hexagonal Ta4InGeN2 (space group P-6m2, #187)
functional: DFT-LDA
density of states within about 0.2 eV of the Fermi level: 0.426 states/eV per atom

hexagonal Mg3CuNi2In3 (space group P-62m, #189)
functional: MACE-MPA-0 (machine-learned potential)
formation energy: -0.10 eV per atom

tetragonal Cd2BeS2Te (space group I-4m2, #119)
functional: HSE06 hybrid DFT
lowest optical phonon at the zone centre (negative if imaginary): 37.84 cm⁻¹

tetragonal LaAuAl5 (space group P4/mmm, #123)
functional: HSE06 hybrid DFT
remark: doubtful: it includes the strain energy of another functional's geometry
formation energy: -0.37 eV per atom

triclinic BaSrB2O5 (space group P1, #1)
functional: r2SCAN+D4
mean electronic relative permittivity: 2.801
long-wavelength refractive index (mean over directions): 1.674

orthorhombic Al3PAsSb (space group Imm2, #44)
functional: PBEsol on HSE06 bands with spin–orbit coupling
electron mobility at 300 K (mean over directions): 353.2 cm²/(V s)
hole mobility at 300 K (mean over directions): 599.9 cm²/(V s)

Mn (space group R-3m), at 15 GPa
functional: r2SCAN-L
volume: 10.1 Å³ per atom
experimental value: Mn (I-43m) at ambient pressure: volume = 12.21 Å³/atom (298 K, diffraction)

rhombohedral Al2PSb (space group R3m, #160), +2.4% biaxial strain in the (0001) plane, other dimensions held
functional: LAK
calculated smallest direct gap: 0.819 eV

rhombohedral BaSrBiTaO6 (space group R3, #146)
functional: optB88-vdW
energy of mixing from Ba2BiTaO6 and Sr2BiTaO6 in the R-3 structure: 5.958 meV/atom

W2Mo2SeS7 (space group P1)
functional: GFN1-xTB (tight binding)
remark: doubtful: it relaxed to a cell whose proportions differ from the given one's by over 8%
hole mass (harmonic mean over directions): 0.806 m_e
shear modulus (Hill average): 33.47 GPa
Young's modulus (Hill average): 83.95 GPa
highest zone-centre vibration of the computed cell: 422.6 cm⁻¹
energy of mixing from WMoSe4 and WMoS4 in the Cm structure: -6.244 meV/atom
Poisson's ratio (Hill average): 0.254

8H-SiC (space group P63mc, #186), -0.5% biaxial strain in the (0001) plane
functional: DFT (PBEsol)
volume: 10.3 Å³ per atom
experimental value: unstrained SiC (8-layer polytype, P63mc): volume = 10.34 Å³/atom (diffraction)

LiSrAs (space group P63/mmc)
functional: SevenNet-l3i5+D3(BJ) (machine-learned potential)
remark: without LO-TO splitting
highest zone-center phonon frequency: 375 cm⁻¹

CoNi3Ag2 (space group P2/m)
functional: r2SCAN meta-GGA
density: 9.634 g/cm³
mean distance to the nearest neighbour: 2.469 Å
lattice constant a: 4.383 Å
lattice constant b: 2.731 Å
lattice constant c: 6.576 Å
β of the conventional cell: 99.33 °

monoclinic Sn3As2P (space group C2/m, #12)
functional: r2SCAN+SOC
mean electron effective mass: 0.09 electron masses

Pd4CuGaAs (space group P4/mmm)
functional: DFT (PBEsol)
formation energy: -0.43 eV per atom

tetragonal Na2InGaS4 (space group I-4, #82)
functional: GW (G₀W₀@PBEsol)
calculated band gap: 3.63 eV